Calculations on antiperovskite Sc$_{3}$InN (-2% uniaxial strain along [111]) with hybrid DFT (HSE06) yield a theoretical band gap of 0.0 eV.
Calculations on Co4Pd (C2/m) with DFT-PBEsol yield a theoretical band gap of 0.0 eV.
Measurements on CuNiO2 (phase not stated) find a band gap of 2.4 eV (sol-gel film, grain size 115 nm). With r2SCAN+SOC, we obtain for CuNiO$_{2}$ (copper nickel oxide) (C2/m, monoclinic) (remark: doubtful) a theoretical band gap of 0.3 eV.
Calculations on Mg$_{2}$GaBiO$_{6}$ (magnesium gallium bismuth oxide) (R3, rhombohedral) (-1.5% biaxial strain in the (10-10) plane) with GW (G₀W₀@HSE06) yield a theoretical band gap of 3.6 eV.
Calculations on SrYScTe$_{4}$ (strontium yttrium scandium telluride) (P2/m, monoclinic) (+2.4% biaxial strain in the (001) plane, other dimensions held) with GW (G₀W₀@r2SCAN) yield a theoretical band gap of 1.9 eV.
With HSE06+D3(BJ), we obtain for TaWS$_{3}$Te (P3m1, trigonal) a theoretical band gap of 0.0 eV.
Calculations on CrGeS2 (R-3m) (on the lattice of CrSnS2) with DFT (r2SCAN) yield a theoretical band gap of 0.0 eV.
Calculations on Zn$_{6}$S$_{5}$Te (P3m1, trigonal) with DFT (r2SCAN) yield a theoretical band gap of 0.7 eV.
Calculations on InNb4SiC2 (No. 187) (cell parameters taken from Nb4InGaC2) with hybrid DFT (HSE06) yield a theoretical band gap of 0.0 eV.
With PBEsol+D3(BJ), we obtain for Ba$_{2}$AuO$_{2}$Cl (R$\bar{3}$m, rhombohedral) a theoretical band gap of 2.3 eV.
With hybrid DFT (HSE06), we obtain for AsTe$_{2}$ (C2/m, monoclinic) (+1.5% shear strain between [001] and [010]) a theoretical band gap of 0.0 eV.
Calculations on TiReSSe3 (P3m1) with r2SCAN+D3(BJ) yield a theoretical band gap of 0.0 eV.
With DFT-PBEsol, we obtain for Zn$_{2}$HgAsI$_{3}$ (Pm, monoclinic) a theoretical band gap of 0.7 eV.
Calculations on Pb$_{3}$Zn$_{2}$Se$_{2}$Te$_{3}$ (R3m, rhombohedral) with TM yield a theoretical band gap of 0.2 eV.
With DFT-PBEsol, we obtain for In$_{3}$GaP$_{2}$Sb$_{2}$ (R3m, rhombohedral) (+3.6% biaxial strain in the (0001) plane) a theoretical band gap of 0.0 eV.
With DFT-PBEsol, we obtain for Mo2TiSi3 (Amm2) (+1.5% uniaxial strain along [010]) a theoretical band gap of 0.0 eV.
Calculations on Sr$_{2}$LaNbO$_{6}$ (strontium lanthanum niobium oxide) (Fm$\bar{3}$m, cubic) with hybrid DFT (HSE06) yield a theoretical band gap of 4.6 eV.
When CuBS2 (I-42d) is measured, the optical gap is 3.61 eV (at an unstated temperature, by diffuse reflectance, on a powder). Calculations on chalcopyrite CuBS$_{2}$ (+4.5% uniaxial strain along [001], other dimensions held) with AM05 yield a theoretical band gap of 1.9 eV.
With evGW@r2SCAN, we obtain for scandium arsenate (Pbcn, orthorhombic) a theoretical band gap of 7.2 eV.
With DFT (r2SCAN), we obtain for Ta2Co3Cu (R-3m) (+6.75% shear strain between [0001] and [1-100]) a theoretical band gap of 0.0 eV.
With hybrid DFT (HSE06), we obtain for Sr2NiCuSb2 (P-6m2) (+1.2% biaxial strain in the (0001) plane) a theoretical band gap of 0.0 eV.
With hybrid DFT (HSE06), we obtain for MgHf2Pt2 (Immm) a theoretical band gap of 0.0 eV.
With DFT (r2SCAN), we obtain for ZrNi2Si2 (I4/mmm) (at 10 GPa) a theoretical band gap of 0.0 eV.
With hybrid DFT (HSE06), we obtain for Hf$_{3}$SiO$_{8}$ (Immm, orthorhombic) a theoretical band gap of 4.4 eV.
With r2SCAN+D3(BJ), we obtain for Zr$_{2}$SnPtSe$_{8}$ (zirconium tin platinum selenide) (P3m1, trigonal) a theoretical band gap of 0.3 eV.
Calculations on chalcopyrite zinc silicon nitride (+1.2% biaxial strain in the (001) plane) with DD-RSH-CAM yield a theoretical band gap of 5.3 eV.
Calculations on Sc$_{3}$C (scandium carbide) (R$\bar{3}$c, rhombohedral) (on the lattice of Sc3O) with hybrid DFT (HSE06) yield a theoretical band gap of 0.0 eV.
With hybrid DFT (HSE06), we obtain for intermetallic Ru$_{2}$IrNi$_{2}$Al$_{5}$ (P4mm, tetragonal) (+3% uniaxial strain along [100]) a theoretical band gap of 0.0 eV.
Measurements on unstrained ZnSnAs2 (high-temperature) find a band gap of 0.7 eV (298 K, approximate). With HSEsol, we obtain for zinc tin arsenide (P$\bar{4}$m2, tetragonal) (on the lattice of ZnSnP2) a theoretical band gap of 0.8 eV.
Calculations on ScSeF (Pnma) (on the lattice of YSeF) with hybrid DFT (HSE06) yield a theoretical band gap of 2.7 eV.
With DFT-PBEsol, we obtain for Co2STe (P-4m2) a theoretical band gap of 0.0 eV.
Calculations on ZrCoZnIn (F-43m) with DFT (LDA) yield a theoretical band gap of 0.0 eV.